DFT results

Q: What does r2SCAN give for tetragonal YIr$_2$P (I4$_1$/amd, no. 141)?
A: The net spin moment is 0.0 Bohr magnetons per atom.

Q: What does r2SCAN+rVV10 give for tetragonal Ti$_3$Mo$_2$ (I4/mmm, no. 139)?
A: The principal plasma energy ratio ħω_p,mid/ħω_p,max is 1, the flat-surface absorptance averaged over the solar spectrum is 36 %, the visible light transmittance of a film 10 nm thick is 20 %, the Q$_{LSP}$ (−ε′/ε″) at 633 nm is 0.10, the R(633 nm) is 59 % and the reflectance difference between polarizations at 633 nm is 6 points.

Task: estimate the r2SCAN result for hexagonal ErRhIn (P$\bar{6}$2m, no. 189) (remark: 4f moments left out).
Answer: net spin moment 0.0 Bohr magnetons per atom

Task: estimate the r2SCAN+rVV10 result for α-calcium nitride.
Answer: net spin moment 0.0 Bohr magnetons per atom

Task: estimate the r2SCAN result for trigonal Zr$_3$Te$_4$S$_2$ (P3m1, no. 156).
Answer: calculated density 5.27 g/cm3, decomposition energy ΔE$_d$ (compound minus competing phases) 12 meV/atom, atomization energy per atom 4.86 eV atom⁻¹ and DOS(E$_F$) 0.11 per eV per atom

Task: estimate the r2SCAN result for monoclinic sodium orthothioborate (C2/c, no. 15).
Answer: incompressibility 23 GPa

Task: estimate the HSE06+D3 result for Rb2PO3F (Pnma).
Answer: net spin moment 0.0 Bohr magnetons per atom

Task: estimate the DD-RSH-CAM with spin-orbit coupling result for tetragonal Hg$_2$SiSe$_4$ (I$\bar{4}$2m, no. 121).
Answer: calculated E$_{gap}$ 1.9 eV

Task: estimate the Meep, on r2SCAN with the gap of HSE06 result for monoclinic PbBiVO$_5$ (C2/m, no. 12).
Answer: extinction ratio of the wire-grid polariser at a wavelength of 248 nm 19.2 dB and pass-axis transmittance of the wire grid at 248 nm 49 %

Q: What does r2SCAN give for rhombohedral Na$_3$Pt$_7$B$_2$ (R$\bar{3}$m, no. 166)?
A: The calculated density is 12.61 g/cm3, the decomposition energy ΔE$_d$ (compound minus competing phases) is 30 meV/atom, the atomization energy per atom is 5.07 eV atom⁻¹ and the DOS(E$_F$) is 0.42 per eV per atom.

Task: estimate the HSE06 result for KSnP (P63mc).
Answer: calculated E$_{gap}$ 1.5 eV

Q: What does AMSET without the carriers' screening of phonons (r2SCAN's bands fitted to HSE06's, with spin-orbit coupling) give for tetragonal copper zinc tin sulfide (I$\bar{4}$, no. 82)?
A: The polar optical phonon (POP) fraction of intrinsic hole scattering at 600 K is 92 %, the thermoelectric power factor (PF) anisotropy ratio, best/worst axis, with hole doping optimized for the best axis (AMSET, T = 600 K) is 1.0, the p-type PF_max (AMSET, best axis, 600 K) is 36.1 μW/(cm K²), the AMSET electrical conductivity at 600 K for a hole concentration of 10¹⁹ cm⁻³ is 29 S/cm and the AMSET-calculated mobility at 600 K for a hole concentration of 10¹⁹ cm⁻³ is 18 cm² V⁻¹ s⁻¹.

Task: estimate the r2SCAN+rVV10 result for tetragonal ZrTe$_4$ (P4/mcc, no. 124).
Answer: average volume per atom 32 Å³ per atom

Task: estimate the HSE06 result for YZnAsO (P4/nmm).
Answer: calculated direct band gap 1.81 eV, calculated density 5.89 g/cm3 and decomposition energy ΔE$_d$ (compound minus competing phases) -15 meV/atom
As measured, it has a band gap of 1.9 eV (optical).

Task: estimate the AMSET without the carriers' screening of phonons (r2SCAN's bands fitted to HSE06's, with spin-orbit coupling) result for monoclinic Sb$_2$TeS$_2$ (C2/m, no. 12).
Answer: μ$_n$ at 600 K from AMSET 23 cm² V⁻¹ s⁻¹, n-type PF_max at 600 K calculated with AMSET 5.1 μW/(cm K²), S (AMSET, n$_e$ = 10¹⁹ cm⁻³, T = 600 K) -287 μV K⁻¹, ZT at optimal n-type doping (T = 600 K, assumed κ$_L$) 0.23, AMSET-calculated n-type mobility at 600 K along the axis with the second-highest mobility 21 cm² V⁻¹ s⁻¹ and Fröhlich scattering rate for electrons in the pristine material at 600 K 202.8 per ps

Q: What does r2SCAN+U give for orthorhombic ZnFeRhO$_4$ (Imma, no. 74)?
A: The formation energy is -1.5 eV atom⁻¹.

Q: What does r2SCAN give for the (041) surface of MgIrIn2 (Cmcm)?
A: The γ$_{surf}$ is 0.9 J/m^2.

Task: estimate the HSE06 result for orthorhombic Cu$_2$SnTeS$_2$ (Imm2, no. 44).
Answer: calculated direct band gap 0.82 eV

Q: What does r2SCAN give for VW (Cmmm)?
A: The calculated density is 13.36 g/cm3, the decomposition energy ΔE$_d$ (compound minus competing phases) is 14 meV/atom, the atomization energy per atom is 6.39 eV atom⁻¹ and the DOS(E$_F$) is 0.94 per eV per atom.

Task: estimate the Boltzmann equation in r2SCAN result for Y2AuSe (R-3m) (temperature: 300) (remark: without scattering by electrons; metallic, and in good metals electrons carry most of the heat; the lattice part leaves out scattering by electrons, so may be too high).
Answer: isotropic average of the lattice thermal conductivity at 300 K at the r2SCAN level 3.73 W/(m K), lowest directional κ$_L$ at 300 K (r2SCAN, phonon BTE) 3.49 W/(m K) and r2SCAN Boltzmann-transport lattice thermal conductivity anisotropy (highest/lowest direction) at 300 K 1.21

Q: What does a device simulation on DFT inputs give for GeO2 (Pa-3) (wavelength: 248, thickness: 2000, diameter: 50, bias: 3, gap: HSE06, bands: semilocal, electron mobility: 190) (remark: with an input set by hand)?
A: The μ$_n$ (photodiode) is 190.0 cm² V⁻¹ s⁻¹.

Task: estimate the r2SCAN+rVV10 result for Sc7In3 (Cmmm) (wavelength: 633, thickness: 10).
Answer: CIELAB a* − b* -6.1

Q: What does r2SCAN give for the (0001) surface of ZrAl4C4 (P-3m1)?
A: The γ$_{surf}$ is 1.2 J/m^2.

Task: estimate the r2SCAN+rVV10 result for AuTh4Se3 (I4/mmm).
Answer: G 42 GPa and E 111 GPa

Q: What does strained cells' levels (r2SCAN, without spin-orbit coupling) give for tetragonal ordered CuGa$_{0.5}$Al$_{0.5}$Te$_2$ (I$\bar{4}$, no. 82) (temperature: 600, bands: hse06, carriers: electrons, doping: 19)?
A: The CBM deformation potential E$_{def}$ is 4.0 eV.

Q: What does Boltzmann equation in r2SCAN give for monoclinic Sc$_2$GeTe$_4$ (C2/m, no. 12)?
A: The mean ratio of phonon line width to phonon frequency at 300 K (DFT-BTE, r2SCAN) is 8.47 %.

Q: What does r2SCAN give for cubic YRuGa$_3$ (Pm$\bar{3}$m, no. 221)?
A: The formation energy is -0.6 eV atom⁻¹.

Task: estimate the r2SCAN+rVV10 result for orthorhombic PdIn$_6$Sn$_2$ (Amm2, no. 38).
Answer: calculated density 7.80 g/cm3, decomposition energy ΔE$_d$ (compound minus competing phases) 42 meV/atom, atomization energy per atom 3.16 eV atom⁻¹ and DOS(E$_F$) 0.42 per eV per atom

Q: What does r2SCAN give for tetragonal Mn$_3$Co$_4$Ga (I4/mmm, no. 139)?
A: The average volume per atom is 11 Å³ per atom.

Q: What does r2SCAN give for NdNbO4 (C2/c)?
A: The average volume per atom is 13 Å³ per atom.
When it is measured, the volume is 13.22 Å³/atom (diffraction).

Q: What does HSE06 give for chalcopyrite AGS (temperature: 300)?
A: The κ$_L$ along the highest-κ$_L$ direction (BTE, HSE06, 300 K) is 1.54 W/(m K), the κ$_L$,avg (300 K, isotopically pure, BTE, HSE06) is 1.49 W/(m K), the relative contribution of four-phonon processes to the scattering of heat-carrying modes at 300 K, from the Boltzmann transport equation with HSE06 is 28.0 %, the cutoff MFP giving half of the total lattice thermal conductivity at 300 K by the BTE with the HSE06 hybrid functional is 47.3 nm, the lattice contribution to the a-axis thermal conductivity at 300 K (HSE06 + BTE) is 1.54 W/(m K) and the b-axis lattice thermal conductivity at 300 K (HSE06, phonon BTE) is 1.54 W/(m K).
Measurements on it find a thermal conductivity of 1.5 W/(m K) (in the basal plane, 300 K).

Task: estimate the r2SCAN result for cubic LuMg$_2$ (Fd$\bar{3}$m, no. 227).
Answer: formation energy 0.0 eV atom⁻¹